DFT results

Mg2HfZrN4 (R-3m, no. 166) by HSE06 => theoretical band gap Eg 2.12 eV
Lu2B4O8(C2O4) (P-1, no. 2) by DD-r2SCANH with spin-orbit coupling => theoretical band gap Eg 7.51 eV
Sc3Ni3In4 (Im-3m, no. 229) by r2SCAN => theoretical band gap Eg 0.00 eV
LiSi2N3 (Cmc2_1, no. 36) by DD-r2SCANH => theoretical band gap Eg 7.63 eV; vs measured: band gap 6.4 eV (powder)
delafossite copper aluminum oxide (R-3m, no. 166) by HSE06 => theoretical band gap Eg 3.48 eV
K2MgCl4 (I4/mmm, no. 139) by HSE06 => theoretical band gap Eg 6.27 eV
Y2ZnSe4 (Fd-3m, no. 227) by HSE06 with spin-orbit coupling => theoretical band gap Eg 0.87 eV
Rb2LiAlF6 (Fm-3m) by PBE => theoretical band gap Eg 7.25 eV